Computed values

As measured, Fe3Sn (P63/mmc) has an ordered moment of 2.2 μB (for Fe, saturation magnetisation). When Fe3Sn [P63/mmc] is calculated with MS-PBEl, the density of states within about 0.2 eV of the Fermi level is 0.559 states/eV per atom, the spin polarisation near the Fermi level is -5.99 % and the largest spin moment on one atom is 2.412 μB.

We ran PBEsol on Mg3GaSn4 [Pmmm] and found that its bulk modulus is 52 GPa.

When Bi2AlS4I [C2/m] (-2% biaxial strain in the (001) plane) is calculated with PBEsol, the onset of strong absorption (10 per μm) is 2.261 eV, the reflectance at 589 nm is 38.13 %, the refractive index at 589 nm is 4.209, the extinction coefficient at 589 nm is 0.277, the refractive index at 193 nm is 1.625 and the extinction coefficient at 193 nm is 1.456.

We ran HSE06 on Au5Zn4Ge [P4/mmm] and found that its lowest optical phonon at the zone centre (negative if imaginary) is 29.34 cm⁻¹.